{"compound": "HfZrO3Te", "system": "sheet, +1% uniaxial strain along a shortest lattice vector", "method": "HSE06@PBE", "theoretical bandgap energy [eV]": 1.3}
{"compound": "trigonal AlAsIn5P5", "space_group": "P3m1, trigonal", "system": "[1-100] axis strained by +2.4%, remaining dimensions unchanged", "method": "HSE03", "theoretical bandgap energy [eV]": 1.0}
{"compound": "tetragonal digallium pentatelluride (Ga2Te5)", "space_group": "I4/m, tetragonal", "method": "HSE06", "theoretical bandgap energy [eV]": 1.3, "measured": "Ga2Te5 (I4/m): smallest direct gap = 1.36 eV (film, optical absorption corrected for scattering)"}
{"compound": "rhombohedral cobalt aluminide (CoAl)", "space_group": "R-3m, rhombohedral", "system": "collinear AFM, moments changing sign from one (11-20) plane to the next", "method": "PBE", "theoretical bandgap energy [eV]": 0.0, "measured": "CoAl (Pm-3m): band gap = 0 eV (metallic, no gap)"}
{"compound": "tetragonal ordered Ge0.25Si0.75", "space_group": "P-4m2, tetragonal", "system": "biaxially strained by +2.4% in the (100) plane", "method": "WC", "remark": "doubtful: the gap is so narrow that the bands may be crossed or inverted", "theoretical bandgap energy [eV]": 0.1}
{"compound": "Y4PO4Cl", "space_group": "C2/m", "method": "HSE06@PBE", "theoretical bandgap energy [eV]": 1.5}
{"compound": "hexagonal ordered Ge1.5Si1.5N4", "space_group": "P-6, hexagonal", "system": "biaxially strained by -2% in the (0001) plane", "method": "LAK", "theoretical bandgap energy [eV]": 4.4}
{"compound": "monoclinic HfS5Se3Sn3", "space_group": "Pm, monoclinic", "system": "lattice parameters set to TiSn3S5Se3 values", "method": "r²SCANh", "remark": "doubtful: the step to a band edge, which was taken from another method's bands, may not hold here", "theoretical bandgap energy [eV]": 0.4}
{"compound": "orthorhombic ordered AlP0.75As0.25", "space_group": "Amm2, orthorhombic", "system": "[010] axis strained uniaxially by -1.2%", "method": "GW (G₀W₀@PBE)", "theoretical bandgap energy [eV]": 2.0}
{"compound": "Zn5Se3Te2", "space_group": "Imm2", "system": "+1% uniaxial strain along [001]", "method": "PBE+D3(BJ)", "theoretical bandgap energy [eV]": 0.8}
{"compound": "tetragonal silica (SiO2)", "space_group": "P4_2/mnm, tetragonal", "system": "lattice parameters set to GeO2 values", "method": "GW (G₀W₀@PBE)", "theoretical bandgap energy [eV]": 4.3, "measured": "unstrained SiO2 (phase not stated): band gap = 9.0 eV (indirect)"}
{"compound": "trigonal lanthanum yttrium gallium oxide (LaY2GaO6)", "space_group": "P3m1, trigonal", "method": "HSEsol", "theoretical bandgap energy [eV]": 3.3}
{"compound": "rhombohedral aluminum gallium zinc oxide (AlGaZnO4)", "space_group": "R3m, rhombohedral", "method": "PBE", "theoretical bandgap energy [eV]": 1.8}
{"compound": "trigonal ordered W0.5Mo0.5S0.5Se1.5", "space_group": "P3m1, trigonal", "method": "r²SCAN", "theoretical bandgap energy [eV]": 0.7}
{"compound": "GeSb2Te4", "space_group": "I-4m2", "system": "at 1 GPa", "method": "HSE06", "theoretical bandgap energy [eV]": 0.0}
{"compound": "rhombohedral platinum cobalt tin sulfide (PtCo3SnS2)", "space_group": "R-3m, rhombohedral", "method": "RPBE", "theoretical bandgap energy [eV]": 0.0}